First-principles data

We ran HSE06 on CuPt3 in I4/mmm, #139 and found that its N(E) within ~0.2 eV of E_F is 0.911 states/eV per atom and its ⟨v_F⟩ is 3.415 10⁵ m/s.
When Rb2H2Te in C2/c is calculated with SevenNet-l3i5+D3(BJ) (machine-learned potential), the heat of formation is -0.57 eV/atom.
We ran TM on BaAg2Sn2 in I4/mmm (+1.5% biaxial strain in the (100) plane) and found that its N(E) within ~0.2 eV of E_F is 0.372 states/eV per atom, its strain energy E_s is 3.772 meV per atom and its half-trace of the in-plane stress tensor (compression negative) is 1.624 GPa.
When PdPt2Sb2 in R-3m is calculated with PBEsol (remark: without LO-TO splitting), the highest Γ-point phonon frequency is 188 cm-1.
When Rh2Ti in Cmmm, #65 (biaxially strained by +0.5% in the (001) plane) is calculated with PBEsol, the N(E) within ~0.2 eV of E_F is 0.694 states/eV per atom, the strain energy E_s is 0.778 meV per atom and the half-trace of the in-plane stress tensor (compression negative) is 1.686 GPa.
When BeBi4CdGe2 in I-4, #82 is calculated with SG4, the heat of formation is 0.28 eV/atom.
We ran HSE06 on NbAgCo2Ni2 in Imm2 and found that its N(E) within ~0.4 eV of E_F is 0.374 states/eV per atom, its spin polarisation near the Fermi level is -1.74 % and its maximum spin magnetic moment on a single atom is 2.053 μB.
When Be2MgSe4Zn in P-42m, #111 is calculated with PBEsol, the minimum optical phonon frequency ω_min at the Γ point (imaginary modes negative) is 77.83 cm-1.
When chalcopyrite AgGaS2 in I-42d (-1.2% uniaxial strain along [110]) is calculated with PBEsol (remark: without LO-TO splitting), the highest Γ-point phonon frequency is 354 cm-1. When unstrained AgGaS2 (I-42d) is measured, the highest zone-centre phonon is 368 cm⁻¹ (a transverse E mode).
When PbSeSnTe in R3m, #160 is calculated with PBEsol, the a is 4.380 Å, the unit-cell parameter c is 21.44 Å, the ρ is 7.447 g/cm³ and the average nearest-neighbor distance ⟨d_NN⟩ is 3.046 Å.
When AlB2GaN4 in Cm, #8 is calculated with r2SCAN, the hole effective mass (harmonic mean over directions) is 0.808 m₀.
We ran HISS on Br3Ga2H2I in P3m1, #156 and found that its calculated E_gap is 0.00 eV.
When RuTa2Ti in F-43m, #216 (at 9 GPa) is calculated with PET-OMat-S (machine-learned potential) (remark: without LO-TO splitting), the highest Γ-point phonon frequency is 259 cm-1.
When zinc selenide in R3m, #160 (at the lattice parameters of ZnS) is calculated with EV93, the calculated direct band gap is 2.705 eV. As measured, ZnSe (F-43m) has a band gap of 2.7 eV (p-type).
We ran r2SCAN on AlGa3In2Sb6 in P1, #1 and found that its electron band mass is 0.03 m₀.
When AlInN2 in R3m, #160 (biaxially strained by -1.6% in the (10-10) plane) is calculated with MGGAC, the calculated direct band gap is 1.507 eV. In the lab, Al0.5In0.5N (alloy, wurtzite, P63mc) shows an optical gap of 2.56 eV (film, sputtered on sapphire, degenerate n-type 10^20-10^21 cm-3, Burstein-Moss shifted).
We ran r2SCAN+D4 on Br4HgLi2 in I-42m, #121 (remark: without LO-TO splitting) and found that its highest Γ-point phonon frequency is 327 cm-1.
We ran vdW-DF3-opt2 on AuSb in I4/mmm, #139 and found that its N(E) within ~0.2 eV of E_F is 0.523 states/eV per atom and its ⟨v_F⟩ is 10.45 10⁵ m/s.
We ran LDA on YAl2 in P6/mmm (+2% biaxial strain in the (0001) plane) and found that its V/N is 20.3 Å3/atom.
We ran PBEsol on In4AlN5 in R3m (-1.5% uniaxial strain along [1-100]) (remark: without LO-TO splitting) and found that its highest Γ-point phonon frequency is 739 cm-1.
When OTi6 in P-31m, #162 (+1.2% strain applied along the [0001] axis) is calculated with r2SCAN, the minimum optical phonon frequency ω_min at the Γ point (imaginary modes negative) is 151.6 cm-1.
We ran LDA on SnZr2 in I4/mcm, #140 and found that its bulk modulus is 117 GPa.
When molybdenum disilicide in P4/mmm, #123 is calculated with HSE06, the N(E) within ~0.2 eV of E_F is 0.517 states/eV per atom.
When CaO8SrW2 in I-4, #82 is calculated with r2SCAN (remark: doubtful), the electron band mass is 3.31 m₀.